As measured, AlVMn2 (Fm-3m) has an ordered moment of 1.5 μB (L21, for Mn, 298 K, neutron powder diffraction) and an ordered moment of 0.9 μB (for V, by neutron diffraction).
Task: estimate the RPBE result for L21 AlVMn2.
Answer: spin moment of manganese 1.48 μ_B and spin moment of vanadium 0.89 μ_B

Task: estimate the r²SCAN-L result for WCl4 (C2/m, No. 12).
Answer: net spin moment 0.00 μB per atom

In the lab, Eu2O6S (C2/c) shows a Debye temperature of 360 K (powder, calorimetric, common value for Y, La and Eu compounds, +/-50 K, heat-pulse calorimetry).
Q: What does B3LYP give for Eu2O6S (C2/c, No. 15)?
A: The Debye temperature is 383 K.

Experiment gives ThO2 (Fm-3m) a formation enthalpy of -293.2 kcal/mol (face-centered cubic, 298 K).
Task: estimate the rev-vdW-DF2 result for thorianite (ThO2).
Answer: formation energy from the elements -4.08 eV atom⁻¹